First-principles data

crystal, space group, functional, result, lab value
Ba2ZnWO6, Fm-3m, DFT-PBEsol, lattice parameter a 8.083 Å, a = 8.118 Å (powder XRD)
KB6, Pm-3m, MS2, lattice parameter a 4.198 Å, a = 4.233 Å (cubic)
Tl2BiP2S7, C2/c, MS2, lattice parameter a 23.270 Å; cell parameter along the b axis 6.739 Å; cell length c 18.756 Å; angle β between lattice vectors a and c 120.37 °, -
B2 HoRh, -, r2SCAN+D4, lattice parameter a 3.370 Å, a = 3.387 Å (CsCl type)
AlB2-type ScB2, P6/mmm, r2SCAN0, lattice parameter a 3.137 Å; cell length c 3.513 Å, "a = 3.15, c = 3.504 Å (single crystal, 213 K, single-crystal X-ray diffraction)"
D023 HfAl3, I4/mmm, rev-vdW-DF2, lattice parameter a 3.986 Å; cell length c 17.138 Å, "a = 3.989, c = 17.156 Å (ZrAl3 type)"
orthorhombic CsPbBr3, -, r2SCAN+D3, lattice parameter a 8.429 Å; cell parameter along the b axis 11.745 Å; cell length c 8.004 Å, "a = 8.206, b = 8.258, c = 11.757 Å (orthorhombic perovskite, 300 K, Pbnm setting, powder XRD, on the paper's own axes)"
Cs2Ba3(P2O7)2, P212121, BEEF-vdW, lattice parameter a 9.110 Å; cell parameter along the b axis 9.881 Å; cell length c 19.078 Å, "a = 9.017, b = 9.606, c = 18.689 Å (296 K, diffraction, on the paper's own axes)"
Cr5Ge3, I4/mcm, DFT-r2SCAN, lattice parameter a 9.737 Å; cell length c 4.964 Å, "a = 9.41, c = 4.783 Å (D8_m (W5Si3 type))"
Rb2TeI6, Fm-3m, DFT-r2SCAN, lattice parameter a 11.770 Å, -
RuO2, Pa-3, RPBE, lattice parameter a 4.909 Å, a = 4.859 Å (time-of-flight neutron powder diffraction)
CsVO3, Pbcm, DFT-r2SCAN, lattice parameter a 5.462 Å; cell parameter along the b axis 12.293 Å; cell length c 5.782 Å, "a = 5.393, b = 12.249, c = 5.786 Å (diffraction, on the paper's own axes)"
Zn3As2, P42/nmc, DFT (LDA), lattice parameter a 8.179 Å; cell length c 11.472 Å, "a = 8.32, c = 11.76 Å (Zn3P2 type)"
BaMnF4, Cmc21, vdW-DF2, lattice parameter a 4.331 Å; cell parameter along the b axis 15.387 Å; cell length c 6.109 Å, "a = 4.219, b = 15.098, c = 6.001 Å (245 K, diffraction, on the paper's own axes)"
Zr5Sn3, P63/mcm, DFT-HSE06, lattice parameter a 8.480 Å; cell length c 5.798 Å, "a = 8.46, c = 5.78 Å (D8_8 type, single crystal, X-ray diffraction)"
Cs2ZnGe3Se8, P212121, vdW-DF-cx, lattice parameter a 7.547 Å; cell parameter along the b axis 12.317 Å; cell length c 17.696 Å, "a = 7.576, b = 12.619, c = 17.654 Å (293 K, diffraction, on the paper's own axes)"